Calculated properties

1. MnFe3Ni12 in P4/mmm, -0.8% (001) biaxial strain: GGA-PBEsol strain normal to the (001) plane 0.877 %
2. petedunnite (CaZnSi2O6) in C2/c, shear strain of +2.25% between the [100] and [010] directions: rigid-ion Morse (force field) energy relative to the unstrained cell 0.863 meV/atom, shear stress 1.112 GPa
3. LiAuF6 in R-3, +1.6% biaxial strain in the (0001) plane: r²SCAN (remark: without LO-TO splitting) highest zone-center phonon frequency 624 cm-1
4. BN, sheet: GGA-PBE lowest optical phonon at the zone centre (negative if imaginary) 800.1 cm⁻¹
5. niobium diselenide in R3m, pressure: 8 GPa: PBE+D3(BJ) volume 18.8 Å³/atom; vs measured: NbSe2 (R3m) at ambient pressure: volume = 21.62 Å³/atom (diffraction)
6. high quartz (silicon dioxide), +0.5% [0001] uniaxial strain: GGA-PBE lattice constant a 5.097 Å, lattice constant c 5.616 Å, density 2.369 g/cm³, mean distance to the nearest neighbour 1.623 Å, shortest distance from O to its first shell of neighbours 1.623 Å, longest distance from O to its first shell of neighbours 1.623 Å; vs measured: unstrained SiO2 (β-quartz, P6222): density = 2.53 g/cm³ (high-temperature form); unstrained SiO2 (β-quartz, P6422): a = 5, c = 5.46 Å
7. W2MoO9 in Cmmm: HSE06@PBE theoretical smallest direct gap 2.611 eV
8. ordered Sc0.25In0.5Ga0.25N in P3m1, pressure: 7.5 GPa: GW (G0W0 from PBE) theoretical band gap 1.63 eV
9. GeYInSe4 in I-4m2: GGA-PBE (remark: doubtful: it includes the strain energy of another functional's geometry) formation energy -0.78 eV/atom
10. NaBiTi2O6 in P4mm, at 8 GPa: GLLB-SC theoretical smallest direct gap 4.508 eV; vs measured: NaBiTi2O6 (alloy, R3c) at ambient pressure: band gap = 3.26 eV (diffuse reflectance)
11. RuAgCu in P3m1: GGA-PBEsol (remark: doubtful) mean Fermi velocity 3.754 10⁵ m/s
12. Nb4TaC2N3 in P-6m2: r²SCAN density of states within about 0.2 eV of the Fermi level 0.408 states/eV per atom
13. BaHfFe2Si2 in P4mm: LDA volume 19.1 Å³/atom
14. ordered Hf0.5Zr0.5 in Cmmm: PBE+rVV10L volume 22.3 Å³/atom
15. Cd6S5Se in P3m1: SevenNet-0 (machine-learned potential) shear modulus (Hill average) 11.99 GPa, Young's modulus (Hill average) 33.24 GPa, elastic constant C11 63.61 GPa, elastic constant C12 42.81 GPa, elastic constant C13 36.24 GPa, elastic constant C33 80.04 GPa
16. α-cadmium sulphate in Pmn21: GGA-PBE (remark: doubtful) hole mass (harmonic mean over directions) 5.958 m_e